Computed values

formula & space group & case & experiment & theory & remark & result \\
\hline
BaSi$_2$O$_2$N$_2$(100) slab & Pbcn, No. 60 & against: ZnO & - & G0W0 from r²SCAN, with the vacuum from r²SCAN & - & G₀W₀ ionisation potential (IP) 4.00 eV; G0W0 electron affinity -1.50 eV \\
PbP$_2$O$_7$(001) slab & P$\bar{1}$, No. 2 & - & - & band alignment in G0W0 (on r²SCAN's bands) & - & G₀W₀ ionisation potential (IP) 10.27 eV; electron affinity χ of the lowest-energy surface from G_0W_0 5.22 eV \\
HgAs$_2$O$_6$(10$\bar{1}$2) slab & P$\bar{3}$1m, No. 162 & - & - & band alignment in G0W0 (on r²SCAN's bands) & - & G₀W₀ ionisation potential (IP) 8.99 eV; G0W0 electron affinity 5.87 eV \\
KB$_5$C(110) slab & P4mm, No. 99 & - & - & band alignment in G0W0 (on r²SCAN's bands) & a learned potential puts a cut that couldn't be used 0.43 J/m² lower & G₀W₀ ionisation potential (IP) 4.40 eV; electron affinity χ of the lowest-energy surface from G_0W_0 2.34 eV \\
Pr4PdO7 & C2/m & (20-1) surface & - & band alignment in G0W0 (on r²SCAN's bands) & the crystal distorts in a learned potential; 4f levels left out & G₀W₀ ionisation potential (IP) 5.58 eV; G0W0 electron affinity 3.37 eV; hole barrier height from Si (G0W0, most stable facet) -0.35 eV; lowest carrier injection barrier from silicon in single-shot GW -0.35 eV; G₀W₀ quasiparticle conduction-band discontinuity at the lowest-energy face with respect to Si 1.25 eV \\
GaP(110) slab & - & - & ionisation energy = 6.01 eV ((110) face), electron affinity = 3.74 eV ((110) face, photoemission ionisation energy less the band gap) & band alignment in G0W0 (on r²SCAN's bands) & - & G₀W₀ ionisation potential (IP) 6.16 eV; electron affinity χ of the lowest-energy surface from G_0W_0 3.75 eV \\
K$_4$ZnAs$_2$(0001) slab & R$\bar{3}$m, No. 166 & - & - & band alignment in G0W0 (on r²SCAN's bands) & - & G₀W₀ ionisation potential (IP) 3.49 eV; electron affinity χ of the lowest-energy surface from G_0W_0 1.53 eV \\
Ag$_2$MgSiSe$_3$S(001) slab & Cm, No. 8 & - & - & band alignment in G0W0 (on r²SCAN's bands) & - & G₀W₀ ionisation potential (IP) 6.00 eV; electron affinity χ of the lowest-energy surface from G_0W_0 3.76 eV \\
TlIn$_2$Ga$_2$O$_6$(AsO$_4$) & R$\bar{3}$, No. 148 & (0001) face & - & band alignment in G0W0 (on r²SCAN's bands) & - & G₀W₀ ionisation potential (IP) 11.46 eV; electron affinity χ of the lowest-energy surface from G_0W_0 8.60 eV \\
ZnTe(110) slab & - & - & ionisation energy = 5.75 eV ((110) face); ZnTe (cubic, F-43m): electron affinity = 3.53 eV (298 K) & band alignment in G0W0 (on r²SCAN's bands) & - & G₀W₀ ionisation potential (IP) 6.19 eV; electron affinity χ of the lowest-energy surface from G_0W_0 3.54 eV \\
Sr$_4$YBi$_2$AlO$_{12}$(101) slab & P2$_1$/c, No. 14 & - & - & band alignment in G0W0 (on r²SCAN's bands) & - & G₀W₀ ionisation potential (IP) 6.18 eV; G0W0 electron affinity 2.54 eV; conduction-band margin for H₂ generation at pH 7 from one-shot GW 1.49 eV; depth of the G₀W₀ valence band maximum below the water oxidation level at pH 7 0.93 eV; lesser of the water reduction and oxidation margins at pH 7 from G_0W_0 band edges of the most stable face 0.93 eV \\
Li$_2$MgB$_4$C$_4$(001) slab & C2/m, No. 12 & - & - & band alignment in G0W0 (on r²SCAN's bands) & a learned potential puts a cut that couldn't be used 0.17 J/m² lower & G₀W₀ ionisation potential (IP) 4.70 eV; electron affinity χ of the lowest-energy surface from G_0W_0 2.76 eV \\
Bi2SF4 & R-3m & (10-17) surface & - & band alignment in G0W0 (on r²SCAN's bands) & about 0.9 eV more on a face of like energy; the crystal distorts in a learned potential & G₀W₀ ionisation potential (IP) 6.81 eV; electron affinity χ of the lowest-energy surface from G_0W_0 3.18 eV \\
HfTiMoO$_7$(001) slab & P2$_1$/m, No. 11 & - & - & band alignment in G0W0 (on r²SCAN's bands) & the crystal distorts in a learned potential & G₀W₀ ionisation potential (IP) 9.54 eV; electron affinity χ of the lowest-energy surface from G_0W_0 5.63 eV \\
BiVWO$_7$(001) slab & P2$_1$, No. 4 & - & - & band alignment in G0W0 (on r²SCAN's bands) & - & G₀W₀ ionisation potential (IP) 9.73 eV; electron affinity χ of the lowest-energy surface from G_0W_0 6.79 eV \\
Cs$_{10}$Mg$_7$Zn$_3$As$_{10}$(210) slab & Pmm2, No. 25 & - & - & band alignment in G0W0 (on r²SCAN's bands) & - & G₀W₀ ionisation potential (IP) 4.03 eV; electron affinity χ of the lowest-energy surface from G_0W_0 2.45 eV \\
wurtzite CdTe & P63mc & (10-10) surface & CdTe (F-43m): electron affinity = 4.28 eV; CdTe (phase not stated): ionisation energy = 5.78 eV (p-type, quoted as hole affinity) & band alignment in G0W0 (on r²SCAN's bands) & - & G₀W₀ ionisation potential (IP) 6.32 eV; electron affinity χ of the lowest-energy surface from G_0W_0 4.47 eV \\
CaPb$_2$CdTe$_2$O$_{12}$(0001) slab & P$\bar{3}$, No. 147 & - & - & band alignment in G0W0 (on r²SCAN's bands) & - & G₀W₀ ionisation potential (IP) 7.52 eV; electron affinity χ of the lowest-energy surface from G_0W_0 4.37 eV \\
B-Ta$_2$O$_5$(100) slab & - & - & Ta2O5 (phase not stated): electron affinity = 3.3 eV & G0W0 from r²SCAN, with the vacuum from r²SCAN & about 0.6 eV less on a face of like energy & G₀W₀ ionisation potential (IP) 9.05 eV; G0W0 electron affinity 4.05 eV \\
BeCrV$_2$B$_2$O$_{12}$(001) slab & C2, No. 5 & - & - & band alignment in G0W0 (on r²SCAN's bands) & from the mean of two faces 0.6 eV apart & G₀W₀ ionisation potential (IP) 9.96 eV; electron affinity χ of the lowest-energy surface from G_0W_0 5.69 eV \\
Cs3Mg2ZnAs3 & C2/m & (001) surface & - & band alignment in G0W0 (on r²SCAN's bands) & - & G₀W₀ ionisation potential (IP) 2.05 eV; electron affinity χ of the lowest-energy surface from G_0W_0 0.18 eV \\
FrAc2SbTe2 & P-3m1 & (0001) surface & - & band alignment in G0W0 (on r²SCAN's bands) & - & G₀W₀ ionisation potential (IP) 2.64 eV; electron affinity χ of the lowest-energy surface from G_0W_0 0.95 eV \\
AlSbO$_4$(100) slab & I4$_1$md, No. 109 & - & - & band alignment in G0W0 (on r²SCAN's bands) & - & G₀W₀ ionisation potential (IP) 9.83 eV; electron affinity χ of the lowest-energy surface from G_0W_0 5.41 eV \\
Sr$_2$BiInO$_6$(001) slab & P2$_1$/c, No. 14 & against: water & - & band alignment in G0W0 (on r²SCAN's bands) & from the mean of two faces 1.6 eV apart; about 1.5 eV more on a face of like energy & G₀W₀ ionisation potential (IP) 6.53 eV; G0W0 electron affinity 3.94 eV; depth of the G₀W₀ valence band maximum below the water oxidation level at pH 7 1.28 eV \\